1. tetragonal Hg₄MgSe₄Te (I4̄m2, no. 119), +2.4% biaxial strain in the (001) plane: DFT-r2SCAN relative change in the (001) interplanar spacing -3.775 %
2. EuGe2-type BaSi₂, +1.5% biaxial strain in the (0001) plane: DFT-PBEsol mean atomic volume 24.8 Å³ per atom [observed: unstrained BaSi2 (P-3m1): volume = 25.20 Å³/atom (diffraction)]
3. tetragonal CaCs₂H₄ (I4/mmm, no. 139): WC mean atomic volume 22.3 Å³ per atom
4. rhombohedral CaSrS₂O₈ (R3̄, no. 148): DFT-HSE06 calculated band-gap energy 8.10 eV
5. VRhZn (P4/nmm), -1% biaxial strain in the (001) plane: optB88-vdW (remark: doubtful: the average over energy may be far from the value at the Fermi level itself, and can even change the other way) near-Fermi-level density of states (DOS, window half-width ≈ 0.2 eV) 0.667 states/eV per atom
6. monoclinic Lu₃Li₂NaS₆ (C2/m, no. 12): DFT-PBEsol average ε_∞ 5.971, long-wavelength refractive index n_∞ averaged over polarisation directions 2.444
7. tetragonal InTi₂YC (P4/mmm, no. 123): DFT-r2SCAN (ρλ)_c 16.09 10⁻¹⁶ Ω m²
8. IrAu3 (I4/mmm), on the lattice of IrPt3: DFT-HSE06 calculated band-gap energy 0.00 eV
9. tetragonal Ru₄Nb₅Hf₃ (I4/mmm, no. 139): DFT-HSE06 near-Fermi-level density of states (DOS, window half-width ≈ 0.4 eV) 0.441 states/eV per atom
10. cinnabar HgTe: DFT-r2SCAN elastic tensor component C33 36.10 GPa, elastic tensor component C44 14.95 GPa, ν_H 0.214, polycrystalline P-wave velocity 1.803 km s⁻¹, transverse elastic wave velocity in the polycrystal 1.087 km s⁻¹, Θ_D (elastic) 111.8 K [observed: HgTe (F-43m): Poisson's ratio = 0.35 (290 K, Hill average from single-crystal stiffnesses), longitudinal speed of sound = 2.76 km/s (298 K), Debye temperature = 138 K]
11. tetragonal AlBaLiSb₂ (I4̄m2, no. 119): DFT-PBEsol bulk elastic modulus 41 GPa
12. GaAl4As5 (Cm): DFT-r2SCAN (remark: doubtful) m_e* 0.33 mₑ
13. tetragonal TiSrN₂ (P4/nmm, no. 129): DFT-HSE06 calculated band-gap energy 1.95 eV [observed: band gap = 1.63 eV (polycrystal, optical absorption edge)]
14. SrInO6I (P312): B3LYP bulk elastic modulus 85 GPa
15. tetragonal GaAu₂AlBa (I4̄m2, no. 119): DFT-r2SCAN (ρλ)_c 23.13 10⁻¹⁶ Ω m²
16. zinc-blende MgSe (F4̄3m, no. 216), +2.4% biaxial strain in the (001) plane, other dimensions held: HSE12 calculated smallest direct gap 3.682 eV [observed: unstrained MgSe (zinc blende, F-43m): band gap = 4.05 eV (300 K)]
17. monoclinic Bi₂Sc₆SbS₃ (C2/m, no. 12), +0.8% uniaxial strain along [010]: MACE-MPA-0 (machine-learned potential) lowest zone-centre optic mode frequency (negative when imaginary) 66.77 cm-1
18. Rh2ZnAl (P4/mmm): DFT-PBEsol Θ_D (elastic) 468.0 K
19. YCo2SiP (I4mm): rev-vdW-DF2 mean atomic volume 14.0 Å³ per atom
20. Ta2NbWC2 (P3m1): DFT-PBEsol resistivity–mean free path product in the basal plane 14.35 10⁻¹⁶ Ω m², (ρλ)_c 13.20 10⁻¹⁶ Ω m², ν_H 0.272, polycrystalline P-wave velocity 5.868 km s⁻¹, transverse elastic wave velocity in the polycrystal 3.282 km s⁻¹, Θ_D (elastic) 459.0 K
21. orthorhombic MgCa₂AsSb (Cmc2₁, no. 36), at 4 GPa: DFT-PBEsol (remark: doubtful) ε_s 16.4
22. monoclinic Sc₄Se₄TeS (C2/m, no. 12): DFT-r2SCAN mean separation ⟨d⟩ between tellurium and its 4 closest neighbors 2.829 Å, mean separation ⟨d⟩ between sulfur and its 4 closest neighbors 2.670 Å
23. tetragonal CdLaHg₄ (P4/mmm, no. 123): DFT-HSE06 mean atomic volume 25.3 Å³ per atom
24. tetragonal Zn₂PtNiSr₄N₂ (I4/mmm, no. 139): DFT-PBEsol near-Fermi-level density of states (DOS, window half-width ≈ 0.4 eV) 0.642 states/eV per atom, G_Hill 32.49 GPa, Hill-averaged Young's modulus 83.58 GPa, highest Γ-point phonon frequency of the simulation cell 855.4 cm-1, ΔH_mix relative to Sr₂NiZnN (P4/mmm) and Sr₂PtZnN (P4/mmm) -8.550 meV atom⁻¹, ν_H 0.286